Computed values

r2SCAN+rVV10 run on rhombohedral CoNi (R-3m, #166), (11-20) face, film 4.9 angstroms in thickness finished: D(E) averaged from about 0.2 eV below to about 0.2 eV above EF = 1.043 states/eV per atom, highest spin magnetic moment among all atomic sites = 2.058 μ_B
PBE run on rhombohedral ordered In0.75Ga0.25As (R3m, #160), Cd on the In site (site 3 of 3), 1 in every 12 substituted finished: calculated energy gap between occupied and unoccupied states = 0.000 eV
PBE+D3(BJ) run on Ga4SeS3 (P3m1), Cl substituting for Se, 1 in 4 finished: ΔE_sub = 0.54 eV
optB88-vdW run on Ta2Nb4C3 (Cm), neutral Ta vacancy (site 2 of 2), 27-atom cell, from the pure elements (remark: doubtful: it includes the strain energy of another functional's geometry) finished: E_f = 4.51 eV
HSE06 run on GeBi2Te4 (R-3m), sheet, 1 layer finished: calculated bandgap = 1.40 eV [lab value: bulk GeBi2Te4 (trigonal, R-3m): band gap = 0.19 eV]
PBE+D3(BJ) run on SnGeSi (C2/m), (001) surface, 5.3 Å film, hydrogen-capped finished: VBM depth below vacuum = 4.92 eV
PBE run on karrooite (magnesium dititanate) (Cmcm, #63), (0 0 1) face, film 10.1 angstroms in thickness finished: E_surf = 1.06 J m-2
HSE06 run on orthorhombic ordered In0.25Al0.75As0.25P0.25Sb0.5 (Pmm2, #25) (remark: doubtful: it includes the strain energy of another functional's geometry) finished: alloy formation enthalpy from the Pmm2 parent compounds InAl3As2Sb2 and InAl3P2Sb2 = -0.970 meV per atom
PBE run on monoclinic GaAl2N3 (Cm, #8), neutral N vacancy (site 1 of 6), supercell of 36 atoms (remark: doubtful) finished: calculated largest spacing between adjacent energy levels near the Fermi level = 2.278 eV [lab value: GaAl2N3 (alloy, P63mc): band gap = 4.87 eV (film, optical transmittance and reflectance)]
WC run on hexagonal ordered InGa0.5Al0.5O3 (P-6m2, #187), Zn on the Al site, 1 in every 4 substituted (remark: doubtful: it includes the strain energy of another functional's geometry) finished: ΔE_sub = 5.33 eV
HSE06@PBE run on HfZrO4 (P21), (100) surface, 10.1 Å film finished: VBM depth below vacuum = 8.23 eV
r2SCAN run on MgS (P63mc), In substituting for Mg (site 1 of 2), 1 in 16 finished: ΔE_sub = 3.14 eV
PBEsol run on La2BiO2 (I4/mmm), neutral O interstitial, 25-atom cell, from the pure elements finished: E_f = -2.62 eV
PBEsol run on orthorhombic CoNiB2 (Pmn2_1, #31), (1 0 0) face, film 8.9 angstroms in thickness finished: D(E) averaged from about 0.2 eV below to about 0.2 eV above EF = 0.557 states/eV per atom
PBE run on trigonal TiCrS2 (P-3m1, #164), (10-10) face, film 8.8 angstroms in thickness finished: workfunction = 4.39 eV
PBE run on cubic VNiSi (F-43m, #216) finished: θD from elastic constants = 502.5 K
LAK run on demicheleite-(I) (BiSI) (Pnma), (010) surface, 4.2 Å film finished: electron affinity χ = 3.93 eV [lab value: BiSI (Pnma): electron affinity = 4.3 eV (film, nanostructure, UPS ionisation energy minus optical gap)]
PBEsol run on MoMn (Cmmm), (010) surface, 4.2 Å film finished: total magnetic moment per atom = 0.50 μ_B/atom
PBEsol run on Si2CN4 (Aea2), neutral Si vacancy, 28-atom cell finished: total spin moment per cell = 4 μ_B, highest spin magnetic moment among all atomic sites = 0.318 μ_B
r2SCAN run on monoclinic ordered AlP0.5As0.5 (Pm, #6), neutral Al vacancy (site 2 of 6), supercell of 24 atoms (remark: doubtful: the cell, or its vacuum, may be too small for this result) finished: mean radial shift ⟨Δr⟩ of the defect's first neighbours (negative if inward) = 0.206 angstrom, maximum change in position of a host atom = 0.810 angstrom
PBEsol+D3(BJ) run on zinc blende boron phosphide (F-43m, #216), Hg on the B site, 1 in every 27 substituted (remark: doubtful) finished: total spin moment per cell = 0.000 μ_B, highest spin magnetic moment among all atomic sites = 0.000 μ_B
LDA run on trigonal W2Mo (P-3m1, #164), (10-10) face, film 15.4 angstroms in thickness (remark: doubtful: it includes the strain energy of another functional's geometry) finished: E_surf = 3.97 J m-2
r2SCAN run on perovskite BaZrS3 (Pnma), neutral S vacancy (next to 1 Zr), 40-atom cell, from the pure elements finished: E_f = 3.83 eV
rev-vdW-DF2 run on rhombohedral chromium silicon telluride (R-3, #148), Fe on the Cr site, 1 in every 6 substituted finished: cell length a = 6.800 angstrom, lattice parameter c = 20.23 angstrom, average distance from the dopant site to its 6 nearest neighbors = 2.663 angstrom, relative change in volume per atom = -1.254 %
PBEsol run on monoclinic TiGeSi (C2/c, #15), (0 0 1) face, film 4.3 angstroms in thickness finished: ⟨dNN⟩ = 2.500 angstrom, z_max − z_min of the slab's atomic positions = 2.401 angstrom, shortest interatomic distance d_min = 2.399 angstrom
PBEsol run on tetragonal K4IrO4 (I4/m, #87) finished: highest spin magnetic moment among all atomic sites = 1.107 μ_B
r2SCAN+D3(BJ) run on TaS2 (R-3m) finished: cell length a = 3.364 angstrom, lattice parameter c = 35.91 angstrom, crystallographic density Dx = 6.938 g/cc, ⟨dNN⟩ = 2.465 angstrom, avg. interlayer spacing = 5.986 angstrom [lab value: a = 3.34, c = 35.94 Å (delta); TaS2 (phase not stated): density = 6.86 g/cm³]
rev-vdW-DF2 run on trigonal Mn2P2As3Cl3 (P31m, #157) finished: cell length a = 6.635 angstrom, lattice parameter c = 5.533 angstrom, crystallographic density Dx = 3.959 g/cc, ⟨dNN⟩ = 2.420 angstrom, average distance d_avg from Cl to the 2 nearest atoms = 2.441 angstrom
PBEsol run on orthorhombic ordered Hf0.75Zr0.25O2 (Pmm2, #25), N on the O site (site 6 of 6), 1 in every 16 substituted finished: total spin moment per cell = 1 μ_B, highest spin magnetic moment among all atomic sites = 0.529 μ_B
PBE run on C11b tungsten disilicide, Ga on the Si site, with 25% gallium finished: D(E) averaged from about 0.4 eV below to about 0.4 eV above EF = 0.280 states/eV per atom
PBE run on monoclinic Cu3Se2 (Cm, #8) (remark: doubtful) finished: D(E) averaged from about 0.4 eV below to about 0.4 eV above EF = 0.576 states/eV per atom
PBE run on D022 NbPd3, (1 0 0) face, film 3.9 angstroms in thickness finished: workfunction = 4.73 eV